{"formula": "Cu5In", "sg": "C2/m", "case": "+3% biaxial strain in the (001) plane", "xc": "PET-OMat-S (machine-learned potential)", "volume per atom [Å³ per atom]": 13.9}
{"formula": "RbNaTeCl6", "sg": "P312", "case": "on the lattice of RbNaTeBr6", "xc": "PBEsol", "remark": "without LO-TO splitting", "top zone-centre optical mode [cm⁻¹]": 267}
{"formula": "Sn2SiS2Se4", "sg": "P3m1", "case": "on the lattice of Sn2GeS2Se4", "xc": "HSE06+D3(BJ)", "calculated VBM–CBM gap [eV]": 0.97}
{"formula": "Ir4Cu5Pd", "sg": "P2/m", "xc": "AM05", "density of electronic states g(E) within roughly 0.4 eV on either side of the Fermi level [states/eV per atom]": 0.706}
{"formula": "Co4Rh", "sg": "I4/m", "case": "+1% biaxial strain in the (001) plane", "xc": "WC", "density of electronic states g(E) within roughly 0.2 eV on either side of the Fermi level [states/eV per atom]": 1.266, "spin polarization near EF [%]": -64.05, "maximum site-projected spin moment [μ_B]": 1.797}
{"formula": "TlNbOBr4", "sg": "C2", "case": "at 1 GPa", "xc": "HSE06", "calculated minimum vertical band gap [eV]": 1.998}
{"formula": "Y2PtAl3", "sg": "R-3m", "xc": "MACE-MPA-0 (machine-learned potential)", "E_f [eV/atom]": -0.82}
{"formula": "In2Ga2NSb3", "sg": "Pmm2", "xc": "r²SCAN+SOC", "volume per atom [Å³ per atom]": 26.2}
{"formula": "NiAg3", "sg": "P4/mmm", "xc": "PET-OMat-S (machine-learned potential)", "E_f [eV/atom]": 0.13}
{"formula": "InGaAl2P2Sb2", "sg": "P2", "xc": "PET-OMat-S (machine-learned potential)", "volume per atom [Å³ per atom]": 26.6}
{"formula": "KCaScF6", "sg": "P-6", "xc": "AK13", "mean high-frequency relative permittivity": 2.385, "long-wavelength index of refraction (isotropic average)": 1.544, "birefringence Δn (ne − no)": 0.048}
{"formula": "2H-WS2", "sg": "P6_3/mmc", "case": "-1% uniaxial strain along [1-100]", "xc": "r²SCAN+D3(BJ)", "cell length a [Å]": 3.147, "unit-cell parameter c [Å]": 12.41, "mass density [g/cm³]": 7.688, "mean nearest-neighbour (NN) spacing [Å]": 2.397, "smallest first-neighbour distance of sulfur [Å]": 2.397, "longest S–neighbour distance in the first coordination sphere [Å]": 2.405, "experiment": "unstrained WS2 (C7, P63/mmc): a = 3.15, c = 12.3 Å, density = 7.5 g/cm³"}
{"formula": "Mg3La", "sg": "Pm-3m", "xc": "WC", "volume per atom [Å³ per atom]": 27.2, "experiment": "Mg3La (Fm-3m): volume = 26.29 Å³/atom (diffraction)"}
{"formula": "Cu2TeI6", "sg": "R-3", "xc": "PET-MAD-S 1.6+D3(BJ) (machine-learned potential)", "volume per atom [Å³ per atom]": 34.4}
{"formula": "SrZn5", "sg": "F-43m", "xc": "HSE06", "calculated VBM–CBM gap [eV]": 0.00}
{"formula": "CdHe2HfF6", "sg": "Fm-3m", "case": "on the lattice of CdHe2TiF6", "xc": "EV93", "mean high-frequency relative permittivity": 2.083, "long-wavelength index of refraction (isotropic average)": 1.443, "birefringence Δn (ne − no)": 0.000}
{"formula": "Mg2GeO4", "sg": "P-3m1", "xc": "r2SCAN", "mass density [g/cm³]": 4.001, "mean nearest-neighbour (NN) spacing [Å]": 1.848, "cell length a [Å]": 5.994, "unit-cell parameter c [Å]": 4.941, "average nearest-neighbor distance at the 4-coordinate Ge site [Å]": 1.767, "experiment": "Mg2GeO4 (orthorhombic, Pnma): density = 4.02 g/cm³"}
{"formula": "Pb2Zn3S2Te3", "sg": "R3m", "xc": "PBEsol", "conduction-band effective mass [m_e]": 0.49}
{"formula": "ZrAuGa2", "sg": "P4/mmm", "xc": "PET-MAD-S 1.6 (machine-learned potential)", "remark": "without LO-TO splitting", "top zone-centre optical mode [cm⁻¹]": 226}
{"formula": "In2Ga2BN5", "sg": "I-4m2", "xc": "PBEsol", "directionally averaged hole effective mass (harmonic mean) [m_e]": 0.249}
{"formula": "AlInV2O8", "sg": "C2/m", "xc": "G0W0+BSE", "lowest direct exciton binding energy [eV]": 1.343, "optical gap (lowest bright exciton) [eV]": 4.314, "BSE refractive index at 589 nm": 2.039}
{"formula": "Sr2Mg4BiSb3", "sg": "Amm2", "xc": "HSE06", "volume per atom [Å³ per atom]": 29.7}
{"formula": "CaAgI5Br", "sg": "P1", "case": "on the lattice of SrAgI5Br", "xc": "HSE12s", "calculated VBM–CBM gap [eV]": 0.00}
{"formula": "Ba2MgTe2F2", "sg": "P-4m2", "xc": "LAK", "calculated VBM–CBM gap [eV]": 2.94}